DFT results

Crystal  Symmetry  experimental value  Functional  Theoretical E_gap [eV]
AgIn5S8  R-3m  AgIn5S8 (alloy, Fd-3m): band gap = 1.9 eV (20 K, optical absorption edge)  HSE06  0.45
rhombohedral MgHfN₂  R-3m, No. 166  -  DD-RSH-CAM with spin-orbit coupling  2.41
triclinic Cu₂ZnSiSeS₃  P1, No. 1  -  HSE06  2.68
YSb3S6  P21/m  -  HSE06 with spin-orbit coupling  1.49